Calculated properties

Formula; Space group; System; experiment; Theory; Remark; Result
tetragonal IrSn2; No. 140; -; -; BEEF-vdW; -; electronic density of states near the Fermi level (within about 0.2 eV) 0.361 states/eV per atom
RhCu4Al5; C2/m; -; -; optB86b-vdW; -; electronic density of states near the Fermi level (within about 0.2 eV) 0.278 states/eV per atom
PbSe; Pm-3m; at 2 GPa; -; GGA-PBEsol; doubtful; electronic density of states near the Fermi level (within about 0.2 eV) 0.495 states/eV per atom
BaNiO3-type barium titanium selenide; -; uniaxial ε_[0001] = +2%, ε⊥ = 0; -; rMS-RPBEl; doubtful; electronic density of states near the Fermi level (within about 0.2 eV) 0.227 states/eV per atom
rhombohedral Ta5C3P2; No. 166; uniaxial [0001] strain of +1.5%; -; GGA-PBEsol; -; "electronic density of states near the Fermi level (within about 0.2 eV) 0.263 states/eV per atom; energy relative to the unstrained structure 2.707 meV per atom; axial stress under uniaxial loading (tensile positive) 4.720 GPa"
monoclinic AgCu; No. 11; uniaxial [001] strain of +1.5%; -; TM; -; electronic density of states near the Fermi level (within about 0.2 eV) 0.309 states/eV per atom
VAg2; Immm; -; -; GGA-PBEsol; "not the ground state; doubtful"; "electronic density of states near the Fermi level (within about 0.2 eV) 1.136 states/eV per atom; average Fermi velocity 1.987 10⁵ m/s; G_Hill 57.99 GPa; aggregate Young's modulus Y (VRH) 154.5 GPa; νH 0.332; longitudinal wave velocity of the polycrystalline aggregate 4.894 km s⁻¹"
L10 CoPt; No. 123; -; ordered moment 1.7 μB (for Co, on a powder); r²SCAN; -; "electronic density of states near the Fermi level (within about 0.2 eV) 0.751 states/eV per atom; average Fermi velocity 4.636 10⁵ m/s; degree of spin polarisation around EF -60.28 %; maximum local spin moment 2.176 Bohr magnetons"
rhombohedral nitinol (TiNi); No. 166; -; -; MS0; -; "electronic density of states near the Fermi level (within about 0.2 eV) 0.666 states/eV per atom; average Fermi velocity 2.808 10⁵ m/s; total-energy difference E − E_P4/nmm 174.7 meV per atom"
tetragonal NbV4Rh5; No. 123; uniaxial [100] strain of +2.4%; -; AM05; -; electronic density of states near the Fermi level (within about 0.2 eV) 1.137 states/eV per atom
tetragonal Y5NiSe4; No. 87; -; -; vdW-DF3-opt2; -; electronic density of states near the Fermi level (within about 0.2 eV) 0.679 states/eV per atom
tetragonal Ti4MoIr3; No. 139; keeping the Hf4MoIr3 lattice; -; rev-vdW-DF2; -; electronic density of states near the Fermi level (within about 0.2 eV) 0.642 states/eV per atom
monoclinic TiSnPtTe6; No. 8; (010) in-plane biaxial strain of -3.6%, no out-of-plane cell relaxation; -; MGGAC; -; electronic density of states near the Fermi level (within about 0.2 eV) 0.077 states/eV per atom
tetragonal NiCo6Ag; No. 123; -; -; HSE; -; "electronic density of states near the Fermi level (within about 0.2 eV) 0.350 states/eV per atom; degree of spin polarisation around EF -51.80 %; maximum local spin moment 2.139 Bohr magnetons"
tetragonal BaCo2As2; No. 139; -; -; LDA (VWN); -; electronic density of states near the Fermi level (within about 0.2 eV) 0.982 states/eV per atom
B2 PdAl; No. 221; uniaxial [111] strain of -1%; -; HISS; -; "electronic density of states near the Fermi level (within about 0.2 eV) 0.243 states/eV per atom; average Fermi velocity 13.43 10⁵ m/s; energy relative to the unstrained structure 0.711 meV per atom; axial stress under uniaxial loading (tensile positive) -1.675 GPa"
trigonal TiSnS2Te2; No. 164; -; -; rev-vdW-DF2; doubtful: it relaxed to a cell whose proportions differ from the given one's by over 8%; electronic density of states near the Fermi level (within about 0.2 eV) 0.589 states/eV per atom
trigonal Mn2Fe3Al4; No. 164; at a pressure of 12 GPa; -; WC; -; "electronic density of states near the Fermi level (within about 0.2 eV) 0.826 states/eV per atom; degree of spin polarisation around EF -23.01 %; maximum local spin moment 1.526 Bohr magnetons"
tetragonal W3S2; No. 139; keeping the Nb3S2 lattice; -; r2SCAN+rVV10; -; electronic density of states near the Fermi level (within about 0.2 eV) 0.790 states/eV per atom
trigonal In4NAs3; No. 156; uniaxial [0001] strain of +1%; -; v2-sregTM; -; electronic density of states near the Fermi level (within about 0.2 eV) 0.091 states/eV per atom
Fe4PtPd2Ni3; P4mm; -; -; HSE; -; "electronic density of states near the Fermi level (within about 0.2 eV) 0.417 states/eV per atom; degree of spin polarisation around EF -45.12 %; maximum local spin moment 3.472 Bohr magnetons"
cubic nickel oxide (NiO); No. 221; -; NiO (Fm-3m): ordered moment 1.8 μB (for Ni, antiferromagnetic); r²SCAN; not the ground state; "electronic density of states near the Fermi level (within about 0.2 eV) 1.018 states/eV per atom; average Fermi velocity 2.040 10⁵ m/s; degree of spin polarisation around EF -100 %; maximum local spin moment 1.484 Bohr magnetons"
tetragonal Yb2PdAuSb2; No. 115; -; -; mBEEF; -; electronic density of states near the Fermi level (within about 0.2 eV) 0.444 states/eV per atom
monoclinic Co5Ru2; No. 12; -; -; N12; -; "electronic density of states near the Fermi level (within about 0.2 eV) 1.547 states/eV per atom; degree of spin polarisation around EF -10.32 %; maximum local spin moment 0.795 Bohr magnetons"